DFT results

HSE06+D3 run on C6H12N2O8 (P-1) finished: lattice constant a = 6.092 Å, lattice constant b = 6.096 Å, lattice constant c = 7.369 Å, density = 1.624 g/cm³, mean distance to the nearest neighbour = 1.095 Å; vs measured: a = 6.149, b = 6.198, c = 7.364 Å (single crystal, 120 K, single-crystal X-ray diffraction, on the paper's own axes)
r2SCAN+D3(BJ) run on C₃₈H₂₂ (P2₁/c, no. 14), under an applied pressure of 1 GPa finished: lattice constant a = 11.29 Å, lattice constant b = 5.747 Å, lattice constant c = 17.79 Å, density = 1.396 g/cm³, mean distance to the nearest neighbour = 1.155 Å, shortest distance from C to its first shell of neighbours = 1.079 Å; vs measured: C38H22 (P21/c): a = 11.787, b = 5.957, c = 18.334 Å (single crystal, 173 K, single-crystal X-ray diffraction, on the paper's own axes)
r²SCAN run on AgAl₆CoRu₂ (Amm2, no. 38), under an applied pressure of 5 GPa finished: lattice constant a = 4.351 Å, lattice constant b = 4.354 Å, lattice constant c = 14.10 Å, density = 6.601 g/cm³, mean distance to the nearest neighbour = 2.522 Å, shortest distance from Ag to its first shell of neighbours = 2.556 Å
HSE06 run on KBiZr2O6 (R3) finished: lattice constant a = 5.831 Å, lattice constant c = 14.63 Å, density = 6.091 g/cm³, mean distance to the nearest neighbour = 2.136 Å
r²SCAN run on Ta₆W (C2/m, no. 12), biaxially strained by +4.5% in the (010) plane finished: lattice constant a = 10.89 Å, lattice constant b = 3.110 Å, lattice constant c = 7.715 Å, density = 16.31 g/cm³, mean distance to the nearest neighbour = 2.836 Å, shortest distance from W to its first shell of neighbours = 2.811 Å
r²SCAN run on Ga₂Hg₂Sr (P4/nmm, no. 129) finished: lattice constant a = 4.562 Å, lattice constant c = 11.44 Å, density = 8.765 g/cm³, mean distance to the nearest neighbour = 2.850 Å, shortest distance from Ga to its first shell of neighbours = 2.633 Å, longest distance from Ga to its first shell of neighbours = 2.762 Å
r²SCAN run on Al₂IrMg₄Pt (P6̄m2, no. 187) finished: lattice constant a = 4.322 Å, lattice constant c = 8.666 Å, density = 6.377 g/cm³, mean distance to the nearest neighbour = 2.673 Å, shortest distance from Al to its first shell of neighbours = 2.496 Å, longest distance from Al to its first shell of neighbours = 2.496 Å
HSE06+D3 run on Pt₂S₃Se₃Ti (P3m1, no. 156), biaxially strained by +1.6% in the (0001) plane finished: lattice constant a = 3.624 Å, lattice constant c = 16.55 Å, density = 6.803 g/cm³, mean distance to the nearest neighbour = 2.446 Å, shortest distance from Pt to its first shell of neighbours = 2.405 Å, longest distance from Pt to its first shell of neighbours = 2.467 Å
PBEsol run on Mo4CrMn3 (P4/mmm) finished: lattice constant a = 2.963 Å, lattice constant c = 11.83 Å, density = 9.597 g/cm³, mean distance to the nearest neighbour = 2.560 Å
HSE06 run on ordered AlAs₀.₈Sb₀.₂ (Imm2, no. 44), biaxially strained by +1.2% in the (001) plane finished: lattice constant a = 4.130 Å, lattice constant b = 20.67 Å, lattice constant c = 5.702 Å, density = 3.795 g/cm³, mean distance to the nearest neighbour = 2.487 Å, shortest distance from Al to its first shell of neighbours = 2.466 Å
PBEsol run on LiAg2VS3Se (Cm) finished: lattice constant a = 8.118 Å, lattice constant b = 8.303 Å, lattice constant c = 6.126 Å, density = 3.612 g/cm³, mean distance to the nearest neighbour = 2.309 Å, β of the conventional cell = 92.17 °
r²SCAN run on ordered Ta₂.₅Nb₀.₅S₄ (Pm, no. 6), under an applied pressure of 4.5 GPa finished: lattice constant a = 9.446 Å, lattice constant b = 3.341 Å, lattice constant c = 9.451 Å, density = 8.055 g/cm³, mean distance to the nearest neighbour = 2.458 Å, shortest distance from Ta to its first shell of neighbours = 2.439 Å